Computed values

According to DFT (r2SCAN), an O atom (bonded to 2 In, 1 Ga and 1 Zn; 3.32 Å from the defect) at an O vacancy (charge +2; the missing O was bonded to 1 In, 1 Ga and 1 Zn; nearest metals In at 2.8 Å, Zn at 2.9 Å, Ga at 3.1 Å, In at 3.3 Å and Ga at 3.5 Å) in In-Ga-Zn oxide (amorphous, 2:3:1 metal atomic ratio) (remark: not checked against measurements; a learned potential made the glass; includes a lasting rearrangement of the glass; without the cell's charged background, about 0.2 eV higher per unit of positive charge; with the core hole its sign may differ) has an initial-state O 1s binding-energy shift (relative to its element's mean in the defect-free film) of 0.24 eV and an initial-state O 1s binding-energy shift (relative to the same atom without the defect) of 0.10 eV. According to ωB97M-V/SMD//B3LYP-D4, H2SO4-mediated Si–O bond hydrolysis in Si(OH)2F–OSi(OH)3 (SiO2 cluster model) in water (3 additional explicit water molecules, 1 M preassociated etchant, associative pathway) (remark: this method missed its lab check) has a gas-phase electronic part of the Gibbs energy barrier at 25 °C of -57.7 kJ/mol, a continuum solvation part of the Gibbs energy barrier at 25 °C of 47.1 kJ/mol, a zero-point part of the Gibbs energy barrier at 25 °C of 9.0 kJ/mol, a thermal enthalpy part of the Gibbs energy barrier at 25 °C of -7.1 kJ/mol and an entropic (-TΔS) part of the Gibbs energy barrier at 25 °C of 72.0 kJ/mol. According to r²SCAN+rVV10, tricarbonyl(cycloheptatriene)molybdenum adsorbed on clean (110) facet of W (supercell area of 1.13 nm²) (remark: the adsorbed molecule has a nearly broken bond) has a shortest distance from the molecule's Mo to the surface's W of 2.71 Å, a shortest distance from the molecule's C to the surface's W of 2.13 Å, a shortest distance from the molecule's O to the surface's W of 2.07 Å, an elongation of the molecule's most stretched Mo-C bond on adsorption of 55 % and a net Bader charge of the adsorbed molecule of -2.95 e. At the rev-vdW-DF2//r²SCAN+rVV10 level, the reaction MoCl5 → MoCl4* + Cl* at a full inhibitor layer of diethyl disulfide (bound by Et2S2 → 2 C2H5S*; 2.6 per nm²), less one molecule per cell, on clean (110) facet of Mo (supercell area of 1.54 nm²) (remark: not checked against measurements; an unconfirmed saddle; the inhibitors move aside, over an unknown barrier) shows a transition-state energy (relative to the separated reactants) of -6.07 eV and an activation barrier (from the adsorbed state) of 0.07 eV. According to ωB97M-V/C-PCM//B3LYP-D4 with no outer waters, the aqueous-phase ligand substitution step [RuF(OH)(H2O)4]²⁺ + HF ⇄ [RuF2(H2O)4]²⁺ + H2O (remark: not checked against measurements, and ωB97M-V/SMD's mean absolute error on binding constants is 8.1 log units) has a log10 of the equilibrium constant at 25 °C of -0.9. According to LDA on r²SCAN+rVV10 geometries, a freestanding (100)-oriented HfO2 thin film 6 cation layers thick, cut from the ferroelectric orthorhombic Pca2_1 phase (bulk P along [001], 1 surface oxygen per face per 25 Å² cell replaced, each by 2 fluorine atoms) (remark: not checked against measurements) has a surface energy (mean of both faces, relative to the crystal and free HF and H2O at 0 K) of 0.10 J/m2, an energy relative to the bulk monoclinic (P21/c) phase and free HF and H2O at 0 K of 75.2 meV per cation, an energy of the crystal that it was cut from relative to the bulk monoclinic (P21/c) phase of 48.6 meV per cation, an energy change from the bare film (per O replaced by 2 F, taking up HF and giving off H2O, negative if favorable) of -2.855 eV and a magnitude of the difference between its faces' vacuum levels of 0.00 eV. According to r²SCAN ΔSCF on r²SCAN+rVV10 geometries, a surface O atom (bonded to 3 Ti; accepting an H bond from F; 0.1 Å below the adsorbate-free surface's top heavy atom) beside reacted ClF3 (split into Cl (on Ti), 2 × F (on Ti) and HF (with H from the slab, with no bond to the surface)) on TiN(111), with a full layer of O in the places of the next N, and H on one O in three (coverage 1.08 per nm²) (remark: its lab check passed, but had no case like this; an idealized termination; other products may be lower) has a core-level O 1s binding energy (from the Fermi level, calibrated to one measured line) of 530.20 eV. At the r²SCAN+rVV10 level, a rocksalt MgO/BeO (001) superlattice (period: 2 + 2 cation planes, stress: zero, space group: P4/nmm) (remark: not checked against measurements; the rock-salt cell is probably only metastable; the structure is a saddle, not a minimum) shows a mean bond length of Mg of 2.020 Å, a shortest bond of Mg of 1.935 Å, an effective coordination number of Mg of 5.8, a largest displacement of Mg from its ideal site of 0.10 Å, a mean bond length of Be of 1.824 Å and a shortest bond of Be of 1.605 Å. According to DFT (r2SCAN), the Sc adatom on Al-terminated CsCl-type ScAl(100) (ideal cut, lowest-energy termination) (remark: this method missed its lab check on pure metals' adatoms; its lowest form is Sc on Al's site plus Al adatom; uses lower magnetic states in which it wasn't relaxed) has a migration barrier of 0.78 eV, an activation energy of diffusion, formation plus migration (stoichiometric crystal at 300 °C) of 1.49 eV and a saddle-point energy relative to the unreconstructed defect of 0.77 eV. According to binary-encounter-Bethe (BEB) theory on Hartree-Fock orbitals with an ωB97M-V threshold, gaseous Rh(SiH3)(CO)2 (name: dicarbonyl(silyl)rhodium) (remark: not checked against measurements; Hartree-Fock's electronic state may differ from DFT's) has a total electron-impact ionization cross section at 70 eV of 14.8 Å², a total electron-impact ionization cross section at 100 eV of 14.7 Å², a total electron-impact ionization cross section at 200 eV of 12.1 Å², a total electron-impact ionization cross section at 500 eV of 7.33 Å² and a total electron-impact ionization cross section at 1000 eV of 4.50 Å². According to DFT (r2SCAN), interstitial H in amorphous In-Ga-O with an In/Ga atomic ratio of 1/2 (-1 charge state, H–Ga bond lengths 1.63 Å and 1.78 Å, shortest H···O distance 2.32 Å) (remark: a learned potential made the glass; this method's wavenumbers just missed their lab check) has a highest harmonic wavenumber of H of 1846 cm-1 and a Bader charge of H of -0.48 e. At the hybrid DFT (HSE06) level, a substitutional thallium atom in Si-I (most stable geometry for each charge state) shows a change in formation energy at a hydrostatic volume change of -1.5% (charge 0) of 117 meV, a change in formation energy at a hydrostatic volume change of +1.5% (charge 0) of -115 meV, a change in formation energy at -2% biaxial strain in the (001) plane in the most favourable orientation (charge 0) of 118 meV, a change in formation energy at +2% biaxial strain in the (001) plane in the most favourable orientation (charge 0) of -268 meV, a change in formation energy at -1% strain under uniaxial stress along [110] in the most favourable orientation (charge 0) of -1 meV and a change in formation energy at +1% strain under uniaxial stress along [110] in the most favourable orientation (charge 0) of -71 meV. According to harmonic transition-state theory on optB88-vdW//rev-vdW-DF2, the reaction CH3CHCH2* → CH3CCH2* + H* on Al-terminated RuAl(100) (remark: the same calculation in rev-vdW-DF2 missed its lab check on barriers) has a log10 of the forward rate constant in s⁻¹ (200 °C) of 2.0, a log10 of the forward rate constant in s⁻¹ (300 °C) of 3.8, a log10 of the forward rate constant in s⁻¹ (400 °C) of 5.2, a log10 of the backward rate constant in s⁻¹ (300 °C, per site at unit coverages) of 5.8 and a log10 of the reaction probability per collision from the gas (300 °C) of -5.2. According to RPBE on rescaled rev-vdW-DF2 geometries, Co-doped stepped Ir(211) (one substitutional dopant in the top plane) (remark: the same calculation in rev-vdW-DF2 missed its lab check on pure metals) has a substitution energy (Co taken from ferromagnetic solid Co, Ir returned to solid Ir) of -0.13 eV and a segregation energy (from the like site 4.6 Å deep, negative if this site is favored) of -0.24 eV. According to r²SCAN with HSE06 band edges, a molybdenum interstitial in anatase (TiO2) (remark: a lower state may be missing; an unsure finite-size correction; such peaks were too low in GaN) has an emission peak if radiative (hole capture at charge +5) of 1.08 eV. According to LAK on r²SCAN geometries, an O atom (neighbours Ga at 1.83 Å (which has 4 O), Zn at 1.97 Å (5 O), Ga at 2.00 Å (4 O); 2.43 Å from the defect) at interstitial H (charge -1; as H on metal; nearest metals Ga at 1.6 Å, Ga at 2.6 Å, In at 2.7 Å, Zn at 2.9 Å and Ga at 3.0 Å) in non-crystalline InGaZnO4 (remark: such values missed their lab check; a learned potential made the glass; usually not the lowest form at this charge) has a quadrupole coupling C_Q of ¹⁷O of 4.72 MHz and a field-gradient asymmetry η of 0.62. At the DFT (LDA) level, polar orthorhombic (Pca21) HfO2 with La on 6.25% of the cation sites and Nb on 6.25% of the cation sites (stress-free, one quasi-random Hf28La2Nb2O64 cell) (remark: not checked against measurements) shows a mean optical permittivity of 5.29. According to r²SCAN+rVV10, wurtzite Al0.75Sc0.25N with In on 16.7% of the cation sites (stress-free, one quasi-random Al28Sc12In8N48 cell, uniform polarization reversal through the layered hexagonal structure) has a volume per cation site (at the transition state) of 22.88 Å³, a c/a ratio (at the transition state) of 1.272 and a theoretical band gap (at the transition state) of 2.44 eV. According to DFT (r2SCAN), substitutional germanium (Ge_Zn) with additional hydrogen near the a-Al2O3/a-InGaZn4O7 heterointerface (in the amorphous InGaZn4O7, 2.3 Å away from interface 1) (remark: one site in one model; a metastable level in HSE06; the glass itself may hold the carrier; includes a wider rearrangement of the stack; the same calculation in HSE06 missed its lab check) has a transition level above valence band of amorphous InGaZn4O7 (+2/+1) of 0.63 eV. At the DFT (r2SCAN) level, N at the coincidence interface of Mo(110) with N-terminated TiN(111) (solute at its lowest-energy site, one per 0.98 nm², with TiN strained 0.2% and -2.7% to fit a 14:13 surface-cell match at 0.8° rotation) (remark: an idealized interface, with no sites tried inside the TiN) shows a shortest N-Mo distance from the solute of 2.04 Å, a shortest N-N distance from the solute of 2.81 Å, a Bader charge of the N solute of -1.55 e and a Voronoi volume of the N solute of 9.3 Å³. According to PBE0-D3(BJ)//ωB97X-D3(BJ), gaseous WFCl2 (name: dichlorofluorotungsten) (remark: not checked against measurements; a ground state's spin is unsure) has an adiabatic ionization energy of 8.28 eV, an adiabatic electron affinity of 1.46 eV and an anion vertical detachment energy of 2.44 eV. At the r²SCAN+rVV10//rev-vdW-DF2 level, cyclo[CH2CH2CH2CH2CH2]* → cyclo[CH2CH2CH2CH2CH]* + H* on Si-terminated C54-TiSi2(111) (remark: the same calculation in rev-vdW-DF2 missed its lab check) shows an activation barrier from the adsorbed reactant of 1.48 eV and an energy of the transition state relative to the gas-phase reactant of 1.07 eV. At the detailed balance with unit sticking on optB88-vdW//rev-vdW-DF2 level, adsorbed N2 on Pt(111) (remark: the same calculation in rev-vdW-DF2 missed its lab check on binding energies) shows a log10 of the desorption rate constant in s⁻¹ (200 °C) of 12.8, a log10 of the desorption rate constant in s⁻¹ (300 °C) of 13.1 and a log10 of the desorption rate constant in s⁻¹ (400 °C) of 13.4. At the RPBE//rev-vdW-DF2 level, CO adsorbed on Ru(0001) with an O precoverage of 5.9 nm⁻² (A = 1.02 nm²) (remark: the same calculation in rev-vdW-DF2 missed its lab check on clean surfaces) shows an adsorption energy (negative if bound) of -1.41 eV and a change in adsorption energy from the clean surface (positive if weaker) of 0.23 eV. According to LC-ωPBE-D3(BJ)/SMD//B3LYP-D4, the aqueous cleavage of the Si-O bond of Si(OPO(OH)2)(OSiH3)2-OSiH3 (a cluster model of SiO2) by H3PO4 (3 additional explicit water molecules, 1 M etchant, associative mechanism) (remark: this method missed its lab check; the change with temperature is unreliable) has a log10 of the Eyring rate per bond in s⁻¹ (80 °C, 1 mol/L of etchant) of 6.0 and a log10 of the Eyring rate per bond in s⁻¹ (160 °C, 1 mol/L of etchant) of 5.1. At the DFT (r2SCAN) level, an In atom (bonded to 6 O at 2.12 to 2.44 Å) in In-Ga-Zn oxide (amorphous, 5:1:3 metal atomic ratio) (quenched, defect-free, sample ID 3) (remark: such values missed their lab check, which had only other elements; a learned potential made the glass) shows a quadrupole coupling C_Q of ¹¹⁵In of 198 MHz and a field-gradient asymmetry η of 0.83. At the DFT (r2SCAN) level, Li7Ge2 (Cmmm, orthorhombic) (axis convention c < a < b) shows a lattice constant a of 9.160 Å, a lattice constant b of 13.175 Å and a lattice constant c of 4.479 Å. Measurements on Li7Ge2 (Cmmm) find a = 9.24, b = 13.21, c = 4.63 Å (on the paper's own axes). According to B3LYP-D4/C-PCM with no outer waters, aqueous-phase [Bi(C6H4O2)(H2O)3]+ (roughly square pyramidal, singlet, ligand bound by 2 phenolic O; ligand, in any protonation state: catecholate) has a shortest bond length from Bi to the ligand's phenolic O of 2.153 Å, a longest bond length from Bi to the ligand's phenolic O of 2.189 Å, a shortest bond length from Bi to water of 2.497 Å and a longest bond length from Bi to water of 2.569 Å. At the DFT (r2SCAN) level, polar Pca2₁ ZrO2 containing Be on 3.12% of cation sites together with compensating O-site vacancies on 1.56% of O sites ((111) film, εxx = εyy = -2%, single SQS cell (Zr31BeO63)) (remark: not checked against measurements) shows a mean static permittivity (at fixed strain) of 24.3, a static permittivity normal to the film (at fixed strain) of 26.4, a mean optical permittivity of 4.96, a static permittivity along the long axis a (at fixed strain) of 20.6, a static permittivity along b (at fixed strain) of 25.5 and a static permittivity along the polar axis c (at fixed strain) of 26.8. According to a collision-limit estimate on r²SCAN-D4//PBE0-D3(BJ), the gas-phase reaction SiCl3(OSiMe3) → SiCl3 + OSiMe3 (remark: not checked against measurements) has a log10 of an upper bound on the high-pressure rate constant in s⁻¹ (200 °C) of -39.5, a log10 of an upper bound on the high-pressure rate constant in s⁻¹ (300 °C) of -29.2 and a log10 of an upper bound on the high-pressure rate constant in s⁻¹ (400 °C) of -21.9. According to hybrid DFT (HSE06), an O vacancy in a stack of amorphous SiO2 between Pt(111) electrodes (1.7 Å from the electrode's outer plane at interface 2, at a site bonded to 2 Pt + 1 Si, 9.9×10¹³ per cm²) (remark: one site in one model; includes a wider rearrangement of the stack; another form of the defect shifts it differently; run without spin; only its sign was checked against measurements) has a shift of the electron barrier (positive if the effective work function rises) of -0.20 eV. At the optB86b-vdW on r²SCAN geometries level, silver incorporated on the aluminum sublattice in CuAl2 (I4/mcm, tetragonal) (rich conditions defined by equilibrium with the elemental solids or by vacancy formation energies falling to zero, other intermetallic or compound phases disregarded) (remark: not checked against measurements) shows a solution energy (Cu-rich, Ag from bulk Ag) of 0.35 eV and a solution energy (Al-rich, Ag from bulk Ag) of 0.59 eV.